DFT results

- NaLiTe(100) surface [P4/nmm, tetragonal], 6.7-Å-thick slab: r2SCAN+rVV10 ionization potential 4.8 eV
- MnZn2N3 [Cmc21], (100) surface, 4.7 Å film: r2SCAN (remark: not the ground state) magnetic moment 0.3 μB/atom
- TiAl3 [I4/mmm, tetragonal], Bi substituting for Ti (site 2 of 2), doped with 25% bismuth: MS1 density of states within about 0.4 eV of the Fermi level 0.349 states/eV per atom
- ordered Ta0.2Nb0.8Mn [P4/mmm, tetragonal]: r2SCAN+SOC density of states within about 0.2 eV of the Fermi level 0.263 states/eV per atom
- MgGeN2 [I-42d, tetragonal]: rMS-RPBEl (remark: doubtful: it includes the strain energy of another functional's geometry) formation energy -0.5 eV/atom
- rock-salt GaP [Fm-3m, cubic]: LDA calculated band gap 0.0 eV [lab value: GaP (F-43m): band gap 2.2 eV (surface-barrier photoresponse)]
- PbTe2(100) surface [I4/mcm, tetragonal], 3.4-Å-thick slab: r2SCAN density of states within about 0.2 eV of the Fermi level 0.771 states/eV per atom
- Pt4Ni(110) surface [I4/m, tetragonal], 4.3-Å-thick slab: PBEsol calculated band gap 0.0 eV
- Cs4Sn2BrCl3I4 [C2/m, monoclinic]: HSE06 energy of mixing from Cs2SnCl2I2 and Cs2SnBr2I2 in the I4/mmm structure 0.808 meV/atom
- Ba2Ag4SnGe3 [P-4m2, tetragonal], neutral Sn-site vacancy, simulation box of 40 atoms: HSE12s density of states within about 0.4 eV of the Fermi level 0.458 states/eV per atom
- Ba2SrReO6 [R-3], neutral Sr-on-Ba antisite, 30-atom cell: r2SCAN mean outward shift of the defect site's first shell of neighbours -0.074 Å, largest shift of a host atom 0.195 Å
- Sn3Ge9Si2 [P1]: HSE06 calculated widest gap near the Fermi level 0.519 eV, calculated gap between filled and empty levels 0.519 eV
- Pb6STe5 [P-1, triclinic], neutral S on the Te site (site 3 of 3), 24-site supercell, all Δμ = 0 relative to the elemental phases: LDA (remark: doubtful: it includes the strain energy of another functional's geometry) formation energy -0.2 eV
- Ti6VRh5(010) surface [Cmmm, orthorhombic], 19.3-Å-thick slab: HSE06 calculated band gap 0.0 eV
- Ti6CN2(001) surface [P42/mnm, tetragonal], 4.6-Å-thick slab: HSE06 work function 3.2 eV
- TaMoN [P4/nmm, tetragonal], Se substituting for N, doped with 25% selenium: HSE06 density of states within about 0.4 eV of the Fermi level 0.189 states/eV per atom
- BaAu(100) surface [Pnma, orthorhombic], 12.4-Å-thick slab: optB88-vdW work function 2.2 eV
- SrMg4Ag2(001) surface [P42/mnm, tetragonal], 9.1-Å-thick slab: SCAN+rVV10 work function 3.5 eV
- Co3GaAl2Zn [C2/m]: PBEsol volume 13 Å³/atom
- ScCu5 [P6/mmm, hexagonal], Zn substituting for Cu (6-fold site), substituted fraction x = 1/30: LDA density of states within about 0.4 eV of the Fermi level 0.586 states/eV per atom
- AlSnS2 [I4/mcm, tetragonal]: r2SCAN+SOC density of states within about 0.2 eV of the Fermi level 0.329 states/eV per atom
- Cd2P3I [C2/c], Br substituting for I, 1 in 6: PBEsol substitution energy -0.3 eV
- MnAl10Au2 [P1], close pair: r2SCAN density of states within about 0.4 eV of the Fermi level 0.372 states/eV per atom, spin polarisation near the Fermi level -25.57 %, net spin moment of the cell 2.441 μB, largest spin moment on one atom 2.800 μB
- Ag2S [Cmcm, orthorhombic], Hg substituting for Ag (6-fold site), substituted fraction x = 1/16: optB86b-vdW (remark: doubtful: it includes the strain energy of another functional's geometry) substitution energy 0.8 eV